Task: estimate the DFT-r2SCAN result for a sheet of CaH2O2.
Answer: hole mass (harmonic mean over directions) 1.351 m_e

Task: estimate the DFT-PBE result for ZnMgPbN$_{2}$ [P2/c, No. 13].
Answer: volume 14.6 Å³ per atom

Task: estimate the DFT-PBEsol result for InGa3P2As2 [Pmm2] (+0.5% biaxial strain in the (001) plane).
Answer: volume 22.7 Å³ per atom

Q: What does DFT-PBEsol give for Ge$_{2}$SnTiO$_{6}$ [P4/mmm, No. 123]?
A: The computed band gap is 1.51 eV.

Q: What does DFT-PBE give for ZrAl$_{2}$BaO$_{6}$ [R32, No. 155]?
A: The computed smallest direct gap is 3.098 eV.

Q: What does GW (G0W0@PBE) give for boron nitride [P$\bar{6}$m2, No. 187] (1.5 GPa)?
A: The computed smallest direct gap is 6.100 eV.
Experiment gives BN (hexagonal (layered), P63/mmc) a smallest direct gap of 6.42 eV (film, 300 K, photocurrent excitation spectroscopy).

Q: What does DFT-PBEsol give for lithium osmate [R$\bar{3}$c, No. 167] (under biaxial strain of +1.5% in the (10$\bar{1}$0) plane)?
A: The volume is 9.9 Å³ per atom.

Q: What does BLYP give for alpha-NiS [P63/mmc] (+3.6% shear strain between [11-20] and [1-100])?
A: The density of states within about 0.2 eV of the Fermi level is 0.707 states/eV per atom, the mean Fermi velocity is 3.033 10⁵ m/s, the energy relative to the unstrained cell is 0.493 meV/atom and the shear stress is 0.334 GPa.